1. Tl6Ti2O7 in C2/m, monoclinic, start: HSE06: G0W0 from HSE06 (with r2SCAN's spin-orbit coupling added) minimum direct G0W0 band gap with spin-orbit coupling (HSE06 starting point) 2.52 eV, difference between the lowest direct and fundamental band gaps (E_dir − Eg) from G₀W₀ on top of HSE06, including SOC 0.03 eV
2. α-VO(SO4) in P4/n: r2SCAN+U (remark: the magnetic order is undecided) total magnetic moment per atom 0.1 μB/atom
3. Sc4Hf3O12 in P-1, triclinic: DFT-r2SCAN mass density 6.83 g/cc, ΔE vs. competing phases 15 meV atom⁻¹, cohesive energy 7.46 eV atom⁻¹
4. Ti2Nb3B2 in Pmmn, orthorhombic: DFT-PBEsol electron-phonon-coupling-weighted log-average phonon energy 17.8 meV, London penetration depth λL in the clean limit 54 nm, clean-limit coherence length 43 nm, superconducting gap variation over the Fermi surface 63 %, λ⟨ω²⟩ 425 meV²
5. AgGaSi2AsP3 in P1, temperature: 300, grain: 50: DFT-HSE06 maximum directional lattice thermal conductivity κ_lat at T = 300 K (BTE with HSE06 force constants) 14.53 W/m-K, orientation-averaged phonon thermal conductivity at 300 K excluding phonon-isotope scattering (BTE with the HSE06 hybrid functional) 13.76 W/m-K, Γ_4ph/Γ_total of heat-carrying modes (300 K, BTE, HSE06) 7.4 %, MFP below which phonons contribute 50% of κ_lat at 300 K (HSE06, BTE) 317.7 nm, 300 K lattice thermal conductivity (LTC) along a from the Peierls–Boltzmann equation using HSE06 14.48 W/m-K, lattice thermal conductivity along the b axis at 300 K from the Boltzmann transport equation with HSE06 14.39 W/m-K
6. CaYOsIr3 in R3m: DFT-r2SCAN mean atomic volume 18 Å³/atom
7. CuAu-ordered GaAlN2 in P-4m2: DFT-HSE06 mean atomic volume 11 Å³/atom
8. BePt2S3 in I-4m2, tetragonal: DFT-HSE06 mean atomic volume 17 Å³/atom
9. Fe4B6O13 in Cm, monoclinic: r2SCAN+U mean atomic volume 11 Å³/atom
10. Ca2Pb2ZrTi3O12 in P1, triclinic: r2SCANh formation energy from the elements -3.0 eV atom⁻¹
11. Mg2Zr6CN7 in Fm-3m, cubic: DFT-r2SCAN formation energy from the elements -1.7 eV atom⁻¹
12. ScGaO3 in Pna2_1, orthorhombic: PBEsol, for one domain at 0 K magnitude of the longitudinal piezoelectric coefficient d33 along c 1.3 pC/N
13. LuHfNb3W3O20 in Cmm2: r2SCAN+rVV10 formation energy from the elements -2.8 eV atom⁻¹
14. chalcopyrite CuAlSe2 in I-42d, tetragonal: DFT-r2SCAN mean atomic volume 22 Å³/atom [experiment: volume 21.54 Å³/atom (diffraction)]
15. Li4NbO4 in I4/m, tetragonal: DFT-r2SCAN width of the transparency window above the lowest plasmon 5.00 eV, width of the energy window where the principal components of Re ε differ in sign 3.04 eV, C* value in CIELAB colour space 1, L* value 70, a* value -1, yellowness (b*) 1
16. Pt2Ga3 in P-3m1, (02-21) surface: DFT-r2SCAN electron work function 4.4 eV
17. CuO in P4_2/mmc, tetragonal, temperature: 300: Boltzmann equation in r2SCAN+U (remark: without scattering by spins) average lattice thermal conductivity at 300 K (r2SCAN+U) 56.4 W/m-K, r2SCAN+U BTE phonon thermal conductivity κph in the direction of poorest heat conduction at 300 K 32.45 W/m-K, κL,max/κL,min at 300 K from the r²SCAN+U phonon BTE 2.11 [experiment: CuO (C2/c): thermal conductivity 17.7 W/(m K) (ceramic, 310.9 K)]
18. Nd2PdPtO5 in P4_1, tetragonal: DFT-r2SCAN elastic shear modulus 61 GPa, E 162 GPa
19. Ta6Fe7 in R-3m: DFT-r2SCAN elastic shear modulus 103 GPa, E 261 GPa [experiment: Young's modulus 269 GPa (nanoindentation)]
20. Li2CuVSe2S2 in Pmn2_1, orthorhombic: DFT-r2SCAN r2SCAN-BTE κl ∥ a at 300 K 4.16 W/m-K, lattice thermal conductivity along the b axis at 300 K (BTE, r2SCAN) 2.32 W/m-K, κL along c at 300 K (r2SCAN-BTE) 3.03 W/m-K, κ-weighted median phonon MFP (r2SCAN, BTE, 300 K) 67.8 nm, isotope-pure κph at T = 300 K, averaged over directions (BTE, r2SCAN) 3.20 W/m-K, proportion of heat-carrying phonon scattering due to four-phonon interactions in an r2SCAN BTE calculation at 300 K 20.6 %
21. (101) Pb4Sn2TaAsO13 surface in C2, monoclinic: DFT-r2SCAN (remark: perhaps lowered by a distortion) surface energy 0.9 J/m2
22. B19 MoIr in Pmma: DFT-r2SCAN formation energy from the elements -0.3 eV atom⁻¹
23. HfZr2As2Te2 in R-3m, rhombohedral: DFT-r2SCAN mass density 7.29 g/cc, ΔE vs. competing phases 33 meV atom⁻¹, cohesive energy 5.16 eV atom⁻¹, electronic density of states at the Fermi level N(EF) 0.41 per eV per atom
24. Ta2PdSe6 in C2/m: r2SCAN+rVV10, from the Fermi surface mean plasma energy ħω_p 1.58 eV